Simulation summary

Task: estimate the r2SCAN, against HSE06's band edges result for interstitial Al in MgB7 [Imma].
Answer: deepest defect level measured from the nearest band edge 0.79 eV

Task: estimate the r2SCAN result for RuZr6Sb2 [P-62m].
Answer: atomic volume 22 Å³ per atom

Q: What does r2SCAN give for a (110)-oriented surface of Ta11RhN12 [C2]?
A: The E_surf is 2.6 J/m2.

Task: estimate the r2SCAN result for BeIr5Sc2B2 [P4/mbm].
Answer: heat of formation -0.9 eV per atom

Task: estimate the r2SCAN result for Ag2Zn3F8 [C2/m].
Answer: atomic volume 14 Å³ per atom

Task: estimate the DD-RSH-CAM, as a correction to r2SCAN+rVV10 result for a (110)-oriented surface of Ga2ZnGeN4 [I-42m].
Answer: E_vac − E_CBM (DD-RSH-CAM) 3.45 eV and DD-RSH-CAM ionization potential of the most stable surface 6.94 eV

Task: estimate the r2SCAN+U result for CuCrO4 (cupric chromate) [Cmcm].
Answer: total magnetic moment per atom 0.0 Bohr magnetons per atom

Task: estimate the r2SCAN result for DyAsO4 [I41/amd].
Answer: heat of formation -2.6 eV per atom

Q: What does r2SCAN give for a (114)-oriented surface of α-caesium perrhenate [I41/amd]?
A: The E_surf is 0.1 J/m2.

Task: estimate the r2SCAN result for Gd2InGe2 [P4/mbm].
Answer: atomic volume 23 Å³ per atom
In the lab, Gd2InGe2 (P4/mbm) shows a volume of 22.78 Å³/atom (120 K, diffraction).

Q: What does r2SCAN give for Ti6Ge5 [Ibam]?
A: The atomic volume is 16 Å³ per atom.
In the lab, it shows a volume of 16.00 Å³/atom (diffraction).

Q: What does r2SCAN give for a dilute Sc solute in SnGe3 [P-4m2]?
A: The Sc solution energy E_sol is 0.23 eV, the solution enthalpy ΔH_sol of Sc at the solid solubility limit is 2.02 eV and the change in crystal volume on incorporating a single scandium impurity is 14.0 Å3.

Q: What does r2SCAN give for Ni7Y3B2 [P63/mmc]?
A: The elongation of the Wulff shape is 1, the flatness of the minimum-surface-energy crystal shape is 1.093, the dominant facet family's share of the equilibrium crystal shape (ECS) area is 39 %, the area-weighted mean surface energy from the Wulff construction is 1.72 J/m2, the formation energy of a 5-nanometer particle is -0.302 eV per atom and the sphericity of the Wulff shape is 0.96.

Task: estimate the r2SCAN+rVV10 result for Y5P4S [I4/m].
Answer: total magnetic moment per atom 0.0 Bohr magnetons per atom

Q: What does r2SCANh give for BaY2NiO5 [Immm]?
A: The atomic volume is 14 Å³ per atom.
Measurements on it find a volume of 13.63 Å³/atom (294 K, diffraction).

Task: estimate the HSE06 result for SnZn2GeAs4 [I-4].
Answer: calculated direct band gap 0.95 eV

Task: estimate the r2SCAN+rVV10 result for Nb2K3S11 [C2/c].
Answer: shear modulus of elasticity 9 GPa and elastic modulus 23 GPa

Q: What does r2SCAN give for CuRu47Co16 [Cm]?
A: The shear modulus of elasticity is 154 GPa and the elastic modulus is 392 GPa.

Q: What does HSE06 give for rock-salt GaN [Fm-3m]?
A: The calculated bandgap energy is 1.9 eV.
In experiments on GaN (P63mc), the band gap is 3.36 eV (bulk).

Task: estimate the r2SCAN+rVV10 result for LaCuO3 [R-3c].
Answer: heat of formation -2.3 eV per atom

Q: What does RPBE give for a (010)-oriented surface of Zn2CuGd [Cmcm] (remark: relaxed again to a volume 9% larger than its try's)?
A: The E_ads(C) from RPBE is 2.38 eV.

Task: estimate the derived from a search for surface states (r2SCAN) result for cubic boron antimonide (remark: a learned potential puts a cut that couldn't be used 0.27 J/m² lower).
Answer: surface-to-bulk band gap ratio (semilocal DFT) 23 %

Q: What does r2SCAN give for CoZr7O16 [P1]?
A: The atomic volume is 12 Å³ per atom.

Q: What does PBE0 give for ScMoO4 [P-1]?
A: The total magnetic moment per atom is 0.0 Bohr magnetons per atom.

Task: estimate the r2SCAN result for Gd2NCl3 [P-1].
Answer: atomic volume 24 Å³ per atom

Q: What does r2SCAN give for interstitial S (S_i) in Al10Pd2La [Fmmm]?
A: The binding energy Eb of one inserted S atom is 0.46 eV, the ΔV_rel(S_i) is 21.2 Å3 and the change in total cell magnetisation on addition of one sulfur atom is 0.00 μ_B.

Task: estimate the r2SCAN result for the (110) surface of WNi3 [I4/mmm] (no spin).
Answer: electron work function 4.9 eV

Task: estimate the r2SCAN result for the (112) surface of CdZn7Sn8As16 [I-4].
Answer: E_surf 0.7 J/m2

Task: estimate the r2SCAN result for Ti5CaO11 [P21/c].
Answer: total magnetic moment per atom 0.0 Bohr magnetons per atom

Q: What does the study of a defect (r2SCAN+rVV10, against HSE06's band edges) give for interstitial Se (Se_i) in BiSbTe3 [P2/m]?
A: The defect formation energy for a midgap Fermi level, minimized over the allowed atomic chemical potentials is 1.53 eV and the interstitial E_f at EF = Eg/2 (elemental chemical potential) is 1.16 eV.

Q: What does HSE06+D3 give for Dy3In5O12 [Ia-3d] (remark: 4f moments left out)?
A: The total magnetic moment per atom is 0.0 Bohr magnetons per atom.

Q: What does a search for hops corrected in HSE06 (with a learned potential, which alone relaxed some or all structures) give for Fe2WO6 [P42/mnm] (ion: H, by: interstitial, directions: 3)?
A: The Em (H_i, 3D, HSE06) is 1.089 eV.